Q: What does r2SCAN give for Sr2N (space group R-3m)?
A: The calculated band gap is 0.00 eV.

In experiments on AlN (F-43m), the band gap is 5.34 eV (zincblende).
Task: estimate the GW (G₀W₀@PBEsol) result for AlN (space group No. 216).
Answer: calculated band gap 4.82 eV

Q: What does B3LYP give for Al3NP2 (space group No. 156) (on the lattice of Ga3NP2)?
A: The calculated band gap is 1.43 eV.

Task: estimate the LDA (VWN) result for NiYSb (space group No. 216) (at 1.5 GPa).
Answer: calculated band gap 0.31 eV

In experiments on Si (Fd-3m), the band gap is 1.1 eV (diamond cubic).
Task: estimate the GW (G₀W₀@LDA) result for Si.
Answer: calculated band gap 1.14 eV

Q: What does revPBE give for CaCN2 (space group No. 166)?
A: The calculated band gap is 3.95 eV.

Experimentally, unstrained KF (rocksalt, Fm-3m) has a band gap of 10.7 eV.
Q: What does GW (G₀W₀@LDA) give for KF (space group No. 225) (+2% biaxial strain in the (001) plane)?
A: The calculated band gap is 9.99 eV.

As measured, TiO2 (I41/amd) has a band gap of 3.2 eV (anatase, bulk value).
Q: What does HSE06 give for anatase TiO2 (space group I41/amd)?
A: The calculated band gap is 3.57 eV.

Q: What does r2SCAN give for B2NAs (space group No. 115) (+2% biaxial strain in the (001) plane, other dimensions held)?
A: The calculated band gap is 0.23 eV.

Experiment gives CdCsCl3 (P63/mmc) an optical gap of 4.75 eV (optical absorption).
Q: What does PBEsol give for cubic CdCsCl3 (space group No. 221)?
A: The calculated band gap is 1.67 eV.

Task: estimate the PBEsol result for CuRuNb2 (space group No. 139).
Answer: calculated band gap 0.00 eV

When GaAs (ZnS type, F-43m) at ambient pressure is measured, the band gap is 1.35 eV (298 K).
Q: What does PBE give for GaAs (at 3 GPa)?
A: The calculated band gap is 0.48 eV.

When unstrained ZnO (P63mc) is measured, the band gap is 3.44 eV.
Task: estimate the AM05 result for ZnO (+1% biaxial strain in the (0001) plane).
Answer: calculated band gap 0.81 eV

Experiment gives SiC (4H, P63mc) a band gap of 3.26 eV (300 K).
Task: estimate the HSE06 result for SiC (space group No. 156).
Answer: calculated band gap 2.68 eV

In the lab, AlSb (F-43m) at ambient pressure shows a band gap of 1.6 eV (300 K).
Task: estimate the HSE06 result for AlSb (at 6 GPa).
Answer: calculated band gap 1.54 eV

Experiment gives NaCl (Fm-3m) a band gap of 8.75 eV (rock salt, mostly low-temperature values).
Task: estimate the r2SCAN result for rock-salt NaCl (space group Fm-3m).
Answer: calculated band gap 6.01 eV

Q: What does SCAN give for NaNCO (space group R3m) (at 2.5 GPa) (remark: doubtful: the cell isn't fully relaxed)?
A: The calculated band gap is 5.04 eV.

When unstrained Pt (Fm-3m) is measured, the band gap is 0 eV (a metal, no gap).
Q: What does r2SCAN give for Pt (+3.6% shear strain between [110] and [001])?
A: The calculated band gap is 0.00 eV.

Experiment gives unstrained AlAs (F-43m) a band gap of 2.16 eV (approximate).
Task: estimate the GW (G₀W₀@PBE) result for AlAs (+3% uniaxial strain along [110], other dimensions held).
Answer: calculated band gap 1.91 eV

Q: What does GW (G₀W₀@PBE) give for TiSiC2 (space group R3m) (-0.75% biaxial strain in the (0001) plane)?
A: The calculated band gap is 1.72 eV.

Q: What does r2SCANh give for K2PtCl6-type ZrRb2Cl6 (on the lattice of Rb2TiCl6)?
A: The calculated band gap is 4.72 eV.

Q: What does HSE06 give for AlBaSiH (space group No. 156)?
A: The calculated band gap is 1.14 eV.

Task: estimate the PBE result for GaBAs2 (space group No. 115).
Answer: calculated band gap 0.45 eV

Measurements on VLuO4 (I41/amd) at ambient pressure find a band gap of 3.8 eV (single crystal).
Task: estimate the LDA result for zircon-type VLuO4 (space group No. 141) (at 9 GPa).
Answer: calculated band gap 3.00 eV